Calculated properties

According to OFR2, NaUO4 (R-3m) has a density of states within about 0.2 eV of the Fermi level of 0.404 states/eV per atom.
According to HSE06, Al₂Se₃ (#109) has an elastic constant C33 of 45.93 GPa, an elastic constant C44 of 19.28 GPa, a Poisson's ratio (Hill average) of 0.240, a longitudinal speed of sound in a polycrystal of 3.823 km/s, a transverse speed of sound in a polycrystal of 2.234 km/s and an elastic Debye temperature of 243.3 K.
At the r2SCAN level, AlLu₃O₆ (#146) (at 9 GPa) shows a computed band gap of 4.9 eV.
According to evGW0@r2SCAN, C₁₈H₁₀Cl₂O₂S₂ (#2) has a computed smallest direct gap of 3.163 eV. Experimentally, it has an optical gap of 2.08 eV (295 K, optical spectroscopy).
At the rev-vdW-DF2 level, Hf2SnS4Se2 (P3m1) shows a formation energy of -1.2 eV per atom.
At the LDA level, Ge₂SeTe (#31) shows a computed band gap of 0.4 eV.
At the r2SCAN level, high-temperature cubic SnNi₃ (at 8 GPa) shows a density of states within about 0.2 eV of the Fermi level of 0.636 states/eV per atom and a mean Fermi velocity of 5.088 10⁵ m/s.
According to MN15, Cd3HgS4 (R3m) (remark: doubtful: the result may have an error that comes from the set-up or the analysis) has an onset of strong absorption (10 per μm) of 3.078 eV.